| crystal | symmetry | system | method | remark | result | measured |
|---|---|---|---|---|---|---|
| BaSrIn(110) surface | F-43m, no. 216 | 11.5 Å film | r2SCAN | - | average nearest-neighbour interatomic distance 3.469 Å; separation of the film's two opposite outermost atomic planes 8.900 Å; shortest interatomic distance 3.417 Å | - |
| Sc5Si2Te2 | - | film, in (001) orientation,, about 11 Å thick (on the ordered crystal's own axes), with Y for the outermost Sc | r2SCAN | - | DOS near EF (about ±0.2 eV) 0.869 states/eV per atom | - |
| YAgSeTe | Cmm2, no. 35 | neutral Se antisite on the Ag site, 32-atom cell, from the pure elements | PBEsol | - | formation enthalpy 0.9 eV | - |
| In2Al2BAs5(11-20) surface | R3m, no. 160 | 4.0 Å film | HSE06 | - | electron affinity (EA) 3.6 eV | - |
| Sr4Ga2SiGeN2 | Pm | - | HSE06 | doubtful: it includes the strain energy of another functional's geometry | mixing energy relative to Sr2GaGeN and Sr2GaSiN in the P21/m structure 0.437 meV/atom | - |
| IrPd3Al4 | R3 | Ga substituting for Al (next to 6 Al, 2 Ir and 5 Pd), 1 in 16 | r2SCAN | - | substitution energy E_sub 0.7 eV | - |
| SrPb2Te3 | C2/m, no. 12 | In dopant on a Pb site, 1 in 10 | r2SCAN | - | unit cell dimension a 8.045 Å; b-axis length 14.01 Å; c-axis length 4.655 Å; average bond length at the dopant site (6 nearest neighbors) 3.217 Å; relative change in mean atomic volume -0.714 % | - |
| Ag2Cu3Al2 | R3m | - | optB88-vdW | - | DOS near EF (about ±0.4 eV) 0.305 states/eV per atom | - |
| YSc2Ga3N6 | C2/m, no. 12 | - | r²SCAN+rVV10 | - | calculated largest energy gap near the Fermi level 1.835 eV; calculated HOMO-LUMO gap 1.835 eV | - |
| K2AuBr4 | P4/mmm | neutral Br vacancy, 28-atom cell | vdW-DF3-opt2 | - | DOS near EF (about ±0.4 eV) 0.264 states/eV per atom | - |
| CrPS3Te | C2/m, no. 12 | 2D form, 1 layer | r²SCAN+rVV10 | - | electron affinity (EA) 5.1 eV | - |
| Al2Se3 | Imm2 | (110) surface, 7.3 Å film | BLYP | - | E_vac − E_VBM 6.0 eV | - |
| CdO(11-20) surface | P63/mmc, no. 194 | 9.6 Å film | PBEsol | - | calculated band gap Eg 0.2 eV | bulk CdO (Fm-3m): band gap = 0.8 eV |
| Sr2Pd4In3Ga | P-4m2, no. 115 | Y dopant on a Sr site, 1 in 8 | r2SCAN | - | substitution energy E_sub 0.2 eV | - |
| Rh5PtAl6 | Cmmm, no. 65 | neutral Al vacancy (next to 6 Al, 1 Pt and 7 Rh), 36-atom cell, from the pure elements | PBEsol | - | formation enthalpy 2.5 eV | - |
| LiO | C2/m, no. 12 | Mg dopant on a Li site, 12.5% Mg | LDA | - | net spin magnetic moment per cell 1 μ_B; maximum site-projected spin moment 0.335 μ_B | - |